crystal & space group & case & theory & remark & result & measured \\
\hline
AlVAs2I2 & Cm & - & vdW-DF-cx & - & density of states within about 0.2 eV of the Fermi energy 0.342 states/eV per atom; spin polarization near the Fermi level 19.58 %; largest atomic spin magnetic moment 0.848 μ_B & - \\
cubic ScFe3C & Pm-3m & with the lattice vectors of Fe3AlC & r2SCAN & - & density of states within about 0.2 eV of the Fermi energy 0.817 states/eV per atom; spin polarization near the Fermi level -12.46 %; largest atomic spin magnetic moment 2.086 μ_B & - \\
tetragonal ZrHfBa2P4 & P4mm & under biaxial strain of +2% in the (001) plane, other dimensions fixed & PBEsol & doubtful & density of states within about 0.2 eV of the Fermi energy 0.072 states/eV per atom & - \\
A15 Mo3Si & Pm-3n & -3% biaxial strain in the (110) plane, other dimensions held & SCAN & doubtful & density of states within about 0.2 eV of the Fermi energy 0.371 states/eV per atom & - \\
orthorhombic WVZr & Imma & - & LDA & - & density of states within about 0.2 eV of the Fermi energy 1.079 states/eV per atom & - \\
tetragonal PdCoFe2 & P4/mmm & with the lattice vectors of Fe2CoNi & PBE & - & density of states within about 0.2 eV of the Fermi energy 1.085 states/eV per atom; mean Fermi speed 3.232 10⁵ m/s; largest atomic spin magnetic moment 2.436 μ_B & - \\
NaCl-type tin monophosphide & - & -1.5% [001] uniaxial strain & vdW-DF2 & - & density of states within about 0.2 eV of the Fermi energy 0.400 states/eV per atom; elastic strain energy 1.755 meV atom⁻¹; uniaxial stress σ (positive in tension) -1.491 GPa & - \\
C15 Cr2Nb & Fd-3m & under biaxial strain of +2% in the (111) plane, other dimensions fixed & r2SCAN & - & density of states within about 0.2 eV of the Fermi energy 0.940 states/eV per atom & - \\
hexagonal PtIr3Cu6 & P-6m2 & at a pressure of 6 GPa & r²SCAN+SOC & - & density of states within about 0.2 eV of the Fermi energy 0.815 states/eV per atom & - \\
LuBiTi2O6 & P4/mmm & at 6 GPa & PBE & - & density of states within about 0.2 eV of the Fermi energy 0.567 states/eV per atom & - \\
trigonal tricadmium diphosphide & P-3m1 & - & LDA & - & density of states within about 0.2 eV of the Fermi energy 0.220 states/eV per atom & - \\
cubic SnZn2Hg & F-43m & - & PBE & doubtful: the k-mesh, or the interpolation on it, may be too coarse & density of states within about 0.2 eV of the Fermi energy 0.387 states/eV per atom & - \\
hexagonal PbNi4CaSi2 & P-6m2 & - & PBEsol & - & density of states within about 0.2 eV of the Fermi energy 0.662 states/eV per atom & - \\
ScB3N4 & Pmm2 & - & rev-vdW-DF2 & - & density of states within about 0.2 eV of the Fermi energy 0.177 states/eV per atom & - \\
tetragonal MoWS6 & P4mm & - & PBE & - & density of states within about 0.2 eV of the Fermi energy 0.255 states/eV per atom & - \\
orthorhombic TiZrSi2 & Pmn21 & +2.4% biaxial strain parallel to (001) & LDA & - & density of states within about 0.2 eV of the Fermi energy 0.306 states/eV per atom & - \\
rock-salt ZrN & Fm-3m & - & PBE & - & density of states within about 0.2 eV of the Fermi energy 0.339 states/eV per atom; mean Fermi speed 10.04 10⁵ m/s; modulus of rigidity (Hill average) 152.1 GPa; Hill Young's modulus EH 379.9 GPa; C11 542.2 GPa; C12 107.4 GPa & shear modulus = 153 GPa (rock salt, average shear modulus), Young's modulus = 510 GPa (fcc), C11 = 471 GPa (rock salt), C12 = 88 GPa (295 K, neutron scattering) \\
VMoC2 & P4/mmm & +2.25% biaxial strain in the (110) plane & PBE+SOC & - & density of states within about 0.2 eV of the Fermi energy 0.616 states/eV per atom; mean Fermi speed 4.922 10⁵ m/s & - \\
hexagonal GaIn6Sb & P-6m2 & - & LDA+SOC & - & density of states within about 0.2 eV of the Fermi energy 0.542 states/eV per atom & - \\
HfNb2N3 & I4/mmm & +1.5% biaxial strain in the (110) plane, other dimensions held & r2SCAN & - & density of states within about 0.2 eV of the Fermi energy 0.308 states/eV per atom; elastic strain energy 10.87 meV atom⁻¹; average of the two in-plane principal stresses (tension taken as positive) 9.930 GPa & - \\
hexagonal SnFe3Mn3Ge & P-6m2 & at a pressure of 2.5 GPa & PBEsol & - & density of states within about 0.2 eV of the Fermi energy 0.809 states/eV per atom; spin polarization near the Fermi level 22.95 %; largest atomic spin magnetic moment 1.733 μ_B & - \\
cubic NiMn3 & Pm-3m & - & PBE & doubtful & density of states within about 0.2 eV of the Fermi energy 1.331 states/eV per atom; mean Fermi speed 2.740 10⁵ m/s & - \\
cubic RuSi2 & Fm-3m & with the lattice vectors of CoSi2 & LDA & - & density of states within about 0.2 eV of the Fermi energy 0.568 states/eV per atom; mean Fermi speed 6.722 10⁵ m/s; C11 355.9 GPa; C12 387.6 GPa; C44 -38.54 GPa & - \\
WPCl & P-6m2 & - & r²SCAN+rVV10 & - & density of states within about 0.2 eV of the Fermi energy 0.621 states/eV per atom & - \\